With HSE06, we obtain for Sr2AuCuAs2 (P-6m2) a calculated band gap of 0.0 eV. Calculations on BaSiTeO6 (P-6c2) with HSE06 yield a calculated band gap of 5.2 eV. With HSE06, we obtain for HfFe5 (F-43m) (+3.6% uniaxial strain along [110], other dimensions held) a calculated band gap of 0.0 eV. With HSE06, we obtain for Mg3Sc3Pt2 (P-62m) a calculated band gap of 0.0 eV. With PBE0, we obtain for MgCdS2 (Pmmn) a calculated band gap of 2.9 eV. Calculations on KNaCu2Br4 (I222) with PBEsol yield a calculated band gap of 1.9 eV. When CdS (P63mc) is measured, the band gap is 2.5 eV (wurtzite, bulk). With HSE06, we obtain for wurtzite cadmium monosulfide a calculated band gap of 2.0 eV. In the lab, Mg0.5Zn0.5O (alloy, P63mc) shows a band gap of 4.5 eV (film). With LDA, we obtain for ordered Mg0.5Zn0.5O (C222) a calculated band gap of 1.8 eV. Calculations on CsBaGaCl6 (P312) with N12-SX yield a calculated band gap of 5.0 eV. With HSE06, we obtain for NaCd2GaSe4 (Pmn21) a calculated band gap of 2.1 eV. Calculations on GeS2O8 (C2/m) with DSH+SOC yield a calculated band gap of 8.6 eV. Calculations on digold sulfide (Au2S) (Pn-3m) (+0.8% uniaxial strain along [111]) with LDA (remark: doubtful: the result may owe much to the strain of another method's geometry) yield a calculated band gap of 1.9 eV. With HSE06, we obtain for YAgSe2 (C2) a calculated band gap of 1.8 eV. Calculations on silver sesquioxide (Ag2O3) (Fdd2) with LDA yield a calculated band gap of 0.5 eV. With r²SCAN, we obtain for CdAlB4 (Immm) a calculated band gap of 0.0 eV. Calculations on Pt3Cu (P63/mmc) with PBEsol yield a calculated band gap of 0.0 eV. With HISS, we obtain for ordered GaAs0.8Sb0.2 (Imm2) a calculated band gap of 1.4 eV. Calculations on AlB7N8 (P3m1) with RS-DDH yield a calculated band gap of 5.0 eV. Calculations on B4N3As (P3m1) (+2.4% biaxial strain in the (0001) plane) with BLYP yield a calculated band gap of 0.0 eV. Calculations on ZrNiCuAl (P-6m2) with vdW-DF3-opt1 yield a calculated band gap of 0.0 eV. Calculations on SnPb3C2Ge2 (Pmm2) with HSE06 yield a calculated band gap of 0.0 eV. Calculations on InGa3AlAs2Sb3 (Cm) with HSE06 yield a calculated band gap of 0.8 eV. With HSE06, we obtain for ZrScPd4Zn6 (I4mm) a calculated band gap of 0.0 eV. With LC-ωPBE, we obtain for Rb2VF4 (I4/mmm) a calculated band gap of 8.9 eV. Calculations on Ba2ZnO3 (Pnma) (on the lattice of Sr2ZnO3) with r²SCAN yield a calculated band gap of 3.0 eV. With PBEsol, we obtain for lutetium sesquiselenide (Lu2Se3) (P-3m1) a calculated band gap of 1.5 eV. With r2SCAN+rVV10, we obtain for SnBeSeTe (P63mc) a calculated band gap of 0.4 eV. Calculations on TiTaSi (P4/nmm) with HISS yield a calculated band gap of 0.0 eV. Measurements on RbIO3 (R3m) find a band gap of 4.0 eV (powder). Calculations on rubidium iodate (RbIO3) (Pmn21) with PBEsol (remark: doubtful) yield a calculated band gap of 2.3 eV. With HSE06, we obtain for BeCu4S4Te (R3m) a calculated band gap of 0.0 eV. In the lab, ZrGe (Pnma) shows a band gap of 0 eV (metallic, no gap). With HSE06, we obtain for ZrGe (F-43m) a calculated band gap of 0.5 eV. Calculations on CuPt2NiAl4 (Cmmm) with r²SCAN yield a calculated band gap of 0.0 eV.